Crystal & Space group & Case & Theory & Average volume per atom [Å^3/atom] & expt. \\
\hline
ReSTe & Cm, No. 8 & - & r²SCAN+rVV10 & 21.6 & ReSTe (F-43m): volume 21.11 Å³/atom (296 K, diffraction) \\
C$_{9}$H$_{7}$N$_{5}$ & P$\bar{1}$, No. 2 & at 1.5 GPa & PET-OMAD-S+D3(BJ) (machine-learned potential) & 8.8 & C9H7N5 (P-1) at ambient pressure: volume 10.68 Å³/atom (293 K, diffraction) \\
TiPt2S3Se3 & P3m1 & -1.6% biaxial strain in the (0001) plane & r²SCAN+D3(BJ) & 20.3 & - \\
Mn$_{2}$P (manganese phosphide) & P6$_{3}$/mmc, No. 194 & - & TM & 11.0 & Mn2P (P-62m): volume 12.26 Å³/atom (diffraction) \\
Ge3Si3C4 & R3m & at 4 GPa & r²SCAN+rVV10 & 12.5 & - \\
MgHg$_{2}$Zn$_{3}$Te$_{6}$ (magnesium mercury zinc telluride) & Pmm2, No. 25 & at 1 GPa & DFT-PBEsol & 30.2 & - \\
LiUFe4Sb4 & Cmmm & - & DFT-PBEsol & 18.9 & - \\
Cu$_{4}$GeSb$_{3}$ & Pm$\bar{3}$m, No. 221 & - & DFT-PBEsol & 18.3 & - \\
Ba-Ni-Au compound Ba$_{6}$NiAu & P$\bar{3}$1c, No. 163 & - & DFT-r2SCAN & 51.0 & - \\
PbGe$_{2}$Cl$_{6}$ & C2/m, No. 12 & -3% uniaxial strain along [100] & r²SCAN+rVV10 & 31.1 & - \\
N & R-3c & at 2 GPa & PET-MAD-S 1.6+D3(BJ) (machine-learned potential) & 16.3 & - \\
Ba2Y2Sn2O & I4/mmm & - & MACE-MPA-0 (machine-learned potential) & 30.6 & - \\